First-principles data

compound & space group & system & theory & remark & result & experiment \\
\hline
C1 N2 V1 Zr2 & Cm & - & PBEsol & - & longitudinal speed of sound in a polycrystal 7.387 km/s; transverse speed of sound in a polycrystal 3.846 km/s; elastic Debye temperature 572.1 K & - \\
La1 Na1 S1 Se2 Sr1 & Cmcm & - & r2SCAN & - & static permittivity 19.7 & - \\
P1 Pb1 Ti2 Zr2 & I4mm & - & MACE-MPA-0 (machine-learned potential) & - & volume 19.1 Å³ per atom & - \\
Mg6SeTe5 & R3 & - & HSE06 & - & calculated band gap 3.13 eV & - \\
Ag1 Cu1 Ge1 Hg1 Te4 & I$\bar{4}$ & - & PBEsol & - & energy of formation -0.07 eV per atom & - \\
La2Au & R-3m & - & LDA & doubtful: it includes the strain energy of another functional's geometry & energy of formation -0.33 eV per atom & - \\
B2 PdAl & Pm$\bar{3}$m & - & CHGNet 0.3.0 (machine-learned potential) & - & volume 14.6 Å³ per atom & - \\
N4 Nb2 Ti1 W1 & P3m1 & - & PET-OMAD-S (machine-learned potential) & without LO-TO splitting & top optical phonon 617 cm⁻¹ & - \\
Ag1 Ge1 S2 Se1 & C2/m & - & HSE12s & - & calculated band gap 0.00 eV & - \\
Ag3AsO4 & R3c & - & HSE06 & - & calculated smallest direct gap 1.609 eV & Ag3AsO4 (P-43n): band gap 1.6 eV (powder) \\
AgAuCuSbTe4 & P222 & - & PBEsol & - & bulk modulus 51 GPa & - \\
Cd1 Hg1 Mg2 Te4 & P3m1 & -1% (0001) biaxial strain & PBEsol & - & energy relative to the unstrained cell 1.436 meV/atom; mean in-plane stress, positive in tension -0.684 GPa & - \\
Ca1 Pt2 Ti1 Y1 & I$\bar{4}$m2 & lattice fixed to that of CaScTiPt$_{2}$ & SCAN+rVV10 & - & calculated band gap 0.00 eV & - \\
As6 B1 Ga5 & Pmm2 & - & r2SCAN+D3(BJ)-ATM & - & calculated band gap 0.92 eV & - \\
Mg2ZnS2Se & Cmc21 & - & HSE06 & - & hole mass (harmonic mean over directions) 0.631 m_e; shear modulus (Hill average) 22.62 GPa; Young's modulus (Hill average) 60.31 GPa; Poisson's ratio (Hill average) 0.333; longitudinal speed of sound in a polycrystal 5.392 km/s; transverse speed of sound in a polycrystal 2.699 km/s & - \\
Ni2Ga2Sn & P-3m1 & - & HSE06 & without LO-TO splitting & top optical phonon 260 cm⁻¹ & - \\
Fe1 Ni1 V4 & P4/mmm & - & PET-OMat-S (machine-learned potential) & - & lowest optical phonon at the zone centre (negative if imaginary) 110.0 cm⁻¹ & - \\
Cu2 Fe1 Ni1 & I$\bar{4}$m2 & - & MS-B86bl & - & energy of formation 0.05 eV per atom & - \\
Ca1 Sb1 Sn2 & P4/mmm & -3% (001) biaxial strain & PBEsol & - & lowest optical phonon at the zone centre (negative if imaginary) 61.41 cm⁻¹ & - \\
Hf1 S5 Se1 Ta2 & P3m1 & - & HSE06+D3(BJ) & - & density of states within about 0.2 eV of the Fermi level 0.361 states/eV per atom & - \\
YPdSn & P-62m & - & r2SCAN & - & volume 21.7 Å³ per atom & - \\
Cd1 F4 Rb2 & I4/mmm & -0.8% (001) biaxial strain & PBEsol & - & static permittivity 13.9 & - \\
As1 Te2 Tl1 & R3m & - & LDA & - & lowest optical phonon at the zone centre (negative if imaginary) 48.88 cm⁻¹ & - \\
In1 O1 Sn3 & Pm$\bar{3}$m & -2% (001) biaxial strain & r2SCAN & - & density of states within about 0.2 eV of the Fermi level 0.406 states/eV per atom; mean in-plane stress, positive in tension -2.387 GPa & - \\